Task: estimate the LDA result for ordered Ga₀.₆Al₀.₄As₀.₆P₀.₄ in Cm.
Answer: E_form -0.41 eV atom⁻¹

Task: estimate the r²SCAN result for the (110) surface of TiMg in Pm3̄m (14.1 Å film).
Answer: electron work function 3.75 eV

Q: What does LDA give for the (001) surface of NiAl₅ in P2/m (19.4 Å film) (remark: doubtful: it includes the strain energy of another functional's geometry)?
A: The surface energy per unit area is 0.92 J m-2.

Q: What does GGA-PBEsol give for the (010) surface of AgBiO₂ in C2/m (3.5 Å film)?
A: The average nearest-neighbor distance is 2.027 angstrom, the film thickness t from the outermost nuclear positions is 1.502 angstrom and the minimum atomic pair distance r_min is 1.999 angstrom.

Q: What does GGA-PBEsol give for a sheet of tetragonal FeTe in P4/nmm (2 layers)?
A: The electron work function is 4.33 eV.
Measurements on FeTe (P4/nmm) find a work function of 4.43 eV (film, 10 layers, (001) face, UPS).

Task: estimate the GGA-PBEsol result for a neutral N interstitial in GaInN2 in P3m1 (36-atom cell).
Answer: total spin magnetic moment of the cell 1.074 μ_B and maximum local spin moment 0.242 μ_B

Task: estimate the GGA-PBE result for MoRu in Pm3̄m.
Answer: magnetic moment 0.30 μB/atom

Task: estimate the LDA result for the (100) surface of zirconia (ZrO₂) in Pca2₁ (5.2 Å film).
Answer: surface energy per unit area 1.56 J m-2
Experiment gives ZrO2 (amorphous) a mean surface energy of 0.7 J/m² (surface enthalpy, derived from calorimetric data).

Task: estimate the PBE+D3(BJ) result for a sheet of InTe in R3m (1 layer).
Answer: cleaving energy 0.31 J m-2

Task: estimate the r²SCAN result for a B dopant on a Si site in orthorhombic tridymite (silica) in C222₁ (1 in 12).
Answer: total spin magnetic moment of the cell 1 μ_B and maximum local spin moment 0.212 μ_B

Q: What does GGA-PBE give for a neutral N vacancy (site 1 of 6) in GaAl2N3 in Cm (36-atom cell) (remark: doubtful)?
A: The total spin magnetic moment of the cell is 0.332 μ_B and the maximum local spin moment is 0.050 μ_B.

Q: What does revPBE+D3 give for neutral Li in an interstitial position in 2H-silicon carbide (under +1.5% of biaxial strain in the (0001) plane, 36-atom cell, C-rich) (remark: doubtful: it includes the strain energy of another functional's geometry)?
A: The energy of formation is 2.83 eV.

Task: estimate the GGA-PBEsol result for a neutral Te vacancy in lithium gallium telluride (LiGaTe₂) in P4̄m2 (32-atom cell).
Answer: mean radial shift ⟨Δr⟩ of the defect's first neighbours (negative if inward) -0.198 angstrom and largest displacement of a host atom 0.662 angstrom

Q: What does LDA give for MgSnSiO5 in Amm2?
A: The computed band gap is 2.40 eV.

Task: estimate the HSE03 result for the (100) surface of ordered Ge₀.₇₅Si₀.₂₅ in P4̄m2 (13.9 Å film, hydrogen-capped).
Answer: conduction band minimum below the vacuum level 3.34 eV

Task: estimate the RPBE result for Ge substituting for B in a sheet of AlBN2 (1 in 8).
Answer: total spin magnetic moment of the cell 1 μ_B and maximum local spin moment 0.165 μ_B